Relaxed structures from a DFT study of interstitial Mo in Bi2Te3 (R-3m)

They can include metastable forms and reference structures, such as a clean host or a free molecule. Learned potentials proposed many of the starting structures, and made any amorphous part.

A periodic cell (Bi20MoTe30, charge +1, net moment 5 μB), relaxed in HSE06:
51
Lattice="-10.9873 3.8061 0 -2.1975 6.3435 -10.4599 -2.1975 -8.8809 -10.4599" pbc="T T T"
Te -4.395 -2.537 -20.908
Bi -13.175 -0.012 -18.871
Bi -8.773 -0.047 -18.849
Te -13.213 2.511 -17.168
Te -10.992 -1.289 -17.122
Te -6.612 -1.318 -17.119
Te -13.175 -2.514 -14.264
Te -8.795 -2.485 -14.256
Te -4.379 -2.47 -14.26
Te -10.99 1.312 -14.274
Te -6.581 1.341 -14.19
Te -13.145 5.122 -14.243
Te -8.722 5.085 -14.2
Bi -13.203 0.01 -12.566
Bi -10.996 -3.793 -12.51
Bi -6.6 -3.766 -12.544
Bi -8.868 -0.003 -12.519
Bi -4.349 0.013 -12.493
Bi -10.998 3.796 -12.532
Bi -13.128 7.579 -12.482
Bi -6.569 3.835 -12.316
Te -8.784 -5.074 -10.476
Te -4.403 -5.098 -10.506
Te -11.005 -1.261 -10.463
Te -6.62 -1.248 -10.499
Te -13.169 2.538 -10.497
Te -10.964 6.339 -10.462
Te -8.798 2.541 -10.428
Te -4.36 2.521 -10.426
Te -6.578 6.368 -10.417
Bi -4.409 -2.566 -8.614
Bi -2.23 -6.444 -8.455
Bi -8.84 -2.503 -8.448
Bi -10.967 1.285 -8.394
Bi -6.63 1.256 -8.43
Bi -2.113 1.273 -8.406
Bi -4.381 5.039 -8.376
Bi -8.769 5.068 -8.359
Te -6.583 -3.8 -6.689
Te -2.254 -3.819 -6.729
Te -4.398 -0.064 -6.735
Te -8.823 -0.043 -6.684
Te -6.602 3.741 -6.667
Te -10.98 3.765 -6.651
Te -2.188 3.753 -6.666
Mo -4.392 -2.543 -5.249
Te -2.203 -1.277 -3.781
Te -8.754 2.567 -3.759
Te -4.369 2.591 -3.802
Bi -2.208 1.313 -2.077
Bi -6.556 1.364 -2.014

A periodic cell (Bi20MoTe30, net moment 4 μB), relaxed in HSE06:
51
Lattice="-10.9873 3.8061 0 -2.1975 6.3435 -10.4599 -2.1975 -8.8809 -10.4599" pbc="T T T"
Bi -8.779 -0.074 -18.878
Bi -13.181 -0.017 -18.879
Te -13.215 2.499 -17.176
Te -10.997 -1.299 -17.14
Te -6.614 -1.324 -17.137
Te -8.834 2.476 -17.081
Te -13.171 -2.516 -14.263
Te -6.565 1.379 -14.279
Te -8.71 5.088 -14.255
Te -8.779 -2.477 -14.243
Te -4.378 -2.477 -14.235
Te -10.987 1.314 -14.237
Te -13.146 5.101 -14.219
Bi -13.191 0.008 -12.558
Bi -10.995 -3.783 -12.519
Bi -6.594 -3.774 -12.514
Bi -8.794 0.011 -12.5
Bi -4.375 0.019 -12.477
Bi -11.01 3.787 -12.475
Bi -6.55 3.859 -12.474
Bi -13.178 7.586 -12.536
Te -2.199 -8.876 -10.455
Te -8.792 -5.082 -10.474
Te -4.402 -5.144 -10.536
Te -10.974 -1.273 -10.464
Te -6.599 -1.25 -10.455
Te -13.182 2.533 -10.486
Te -10.998 6.349 -10.466
Te -8.774 2.541 -10.441
Te -4.374 2.526 -10.442
Te -6.586 6.352 -10.43
Bi -2.208 -6.45 -8.467
Bi -4.365 -2.657 -8.356
Bi -8.802 -2.522 -8.437
Bi -6.597 1.232 -8.416
Bi -10.961 1.267 -8.41
Bi -2.174 1.261 -8.381
Bi -4.396 5.04 -8.393
Bi -8.797 5.058 -8.385
Te -2.161 -3.894 -6.657
Te -8.812 -0.052 -6.682
Te -11 3.745 -6.664
Te -6.618 3.751 -6.689
Te -2.196 3.769 -6.677
Te -4.42 0.17 -6.52
Mo -4.399 -2.432 -5.469
Te -2.216 -1.269 -3.91
Te -8.762 2.566 -3.765
Te -4.381 2.619 -3.776
Bi -6.576 1.331 -2.034
Bi -2.218 1.357 -2.034
